{"formula": "ScCoRa3O6", "sg": "Aea2", "xc": "DFT-r2SCAN", "calculated E_g^dir [eV]": 1.13}
{"formula": "LiAsTeO6", "sg": "P312", "xc": "DFT-HSE06", "calculated E_g^dir [eV]": 4.95}
{"formula": "Th3YN5", "sg": "P3m1", "xc": "DFT-HSE06", "calculated E_g^dir [eV]": 2.14}
{"formula": "Li4S2O4", "sg": "I41/amd", "xc": "DFT-r2SCAN", "calculated E_g^dir [eV]": 4.61}
{"formula": "fluorite ThO2", "xc": "DFT-HSE06", "calculated E_g^dir [eV]": 6.23, "measured": "band gap 5.4 eV (fluorite (cubic), single crystal, spectroscopic ellipsometry)"}
{"formula": "Ca5Si2N6", "sg": "C2/m", "xc": "DFT-HSE06", "calculated E_g^dir [eV]": 3.79}
{"formula": "PbSb2F12", "sg": "Pa-3", "xc": "DFT-HSE06", "calculated E_g^dir [eV]": 6.78}
{"formula": "PbO2", "sg": "P-3m1", "xc": "DFT-HSE06", "calculated E_g^dir [eV]": 1.28}
{"formula": "K4Ca(CN2)3", "sg": "Im-3m", "xc": "DFT-HSE06", "calculated E_g^dir [eV]": 5.22, "ρ [g/cm^3]": 2.34, "ΔE vs. competing phases [meV/atom]": 35}
{"formula": "CuSr2O2Cl", "sg": "R-3m", "xc": "DFT-HSE06", "calculated E_g^dir [eV]": 4.28}
{"formula": "delta-PbRbI3", "xc": "DFT-HSE06", "calculated E_g^dir [eV]": 3.19}
{"formula": "Zn3S2Cl2", "sg": "Cm", "xc": "DFT-HSE06", "calculated E_g^dir [eV]": 3.62}
{"formula": "UB2O6", "sg": "C2/c", "xc": "DFT-HSE06", "calculated E_g^dir [eV]": 4.77}
{"formula": "SnGeS2", "sg": "Pmc21", "xc": "DFT-HSE06", "calculated E_g^dir [eV]": 1.66}
{"formula": "AlWReO8", "sg": "P21/m", "xc": "DFT-r2SCAN", "calculated E_g^dir [eV]": 3.54}
{"formula": "BN", "sg": "P63/mmc", "xc": "DFT-HSE06", "calculated E_g^dir [eV]": 5.42, "measured": "BN (hexagonal (h-BN), P63/mmc): smallest direct gap 6.45 eV (film, doped, 300 K, photocurrent excitation spectroscopy)"}
{"formula": "CuNbCl6", "sg": "Cm", "xc": "DFT-HSE06", "calculated E_g^dir [eV]": 2.43}
{"formula": "CaMg2Sb2", "sg": "P-3m1", "xc": "DFT-HSE06", "calculated E_g^dir [eV]": 2.10}
{"formula": "SrSn3S4", "sg": "R3m", "xc": "r2SCAN+rVV10", "calculated E_g^dir [eV]": 1.04}
{"formula": "BaSbO2Cl", "sg": "P4/nmm", "xc": "DFT-HSE06", "calculated E_g^dir [eV]": 2.55}
{"formula": "TlBO3", "sg": "Pnma", "xc": "DFT-HSE06", "calculated E_g^dir [eV]": 1.33}
{"formula": "InPbO2Cl", "sg": "I4mm", "xc": "DFT-HSE06", "calculated E_g^dir [eV]": 2.12}
{"formula": "Cu2IBr", "sg": "P4/nmm", "xc": "HSE06+D3", "calculated E_g^dir [eV]": 2.52, "ρ [g/cm^3]": 6.09, "ΔE vs. competing phases [meV/atom]": 25}
{"formula": "monazite-type BiPO4", "xc": "DFT-HSE06", "calculated E_g^dir [eV]": 5.44}
{"formula": "ramsdellite TiO2", "sg": "Pnma", "xc": "DFT-HSE06", "calculated E_g^dir [eV]": 4.28, "measured": "TiO2 (anatase, I41/amd): smallest direct gap 3.5 eV"}
{"formula": "half-Heusler TiCoSb", "sg": "F-43m", "xc": "DFT-HSE06", "calculated E_g^dir [eV]": 2.42}
{"formula": "YOF", "sg": "P-3m1", "xc": "DFT-HSE06", "calculated E_g^dir [eV]": 6.63, "measured": "YOF (R-3m): band gap 7.2 eV (powder)"}
{"formula": "CdThTeO6", "sg": "P312", "xc": "DFT-HSE06", "calculated E_g^dir [eV]": 4.56}
{"formula": "Ac2O3", "sg": "P-3m1", "xc": "DFT-r2SCAN", "calculated E_g^dir [eV]": 4.33}
{"formula": "Ga5ScLu2O12", "sg": "I41/acd", "xc": "DFT-HSE06", "calculated E_g^dir [eV]": 5.29}
{"formula": "Na3SbO4", "sg": "P2/c", "xc": "DFT-r2SCAN", "calculated E_g^dir [eV]": 3.07}
{"formula": "VSbO5", "sg": "C2/c", "xc": "DFT-HSE06", "calculated E_g^dir [eV]": 3.50}